| Crystal | Space group | System | Theory | Result | experiment |
|---|---|---|---|---|---|
| orthorhombic K$_{2}$CdFCl$_{3}$ | Immm | - | r²SCAN+D3(BJ) | formation energy -2.15 eV per atom | - |
| antifluorite Mg$_{2}$Si | - | uniaxial strain ε = -1.2% along [001] | HSE06 | density 2.026 g/cm³; mean distance to the nearest neighbour 2.733 Å; shortest distance from Si to its first shell of neighbours 2.733 Å; longest distance from Si to its first shell of neighbours 2.733 Å; mean transverse strain 0.198 % | unstrained Mg2Si (Fm-3m): density 2 g/cm³ (300 K, X-ray) |
| tetragonal platinum sulfide (PtS) | P4$_{2}$/m | uniaxial strain ε = -1.5% along [110] | PBEsol | volume 16.7 Å³ per atom | unstrained PtS (P42/mmc): volume 18.36 Å³/atom (diffraction) |
| rhombohedral ordered HgSe$_{0.8}$Te$_{0.2}$ | R3m | - | Stillinger-Weber (force field) | shear modulus (Hill average) 17.07 GPa; Young's modulus (Hill average) 45.84 GPa; elastic constant C11 72.19 GPa; elastic constant C12 37.06 GPa; elastic constant C13 35.27 GPa; elastic constant C33 78.01 GPa | - |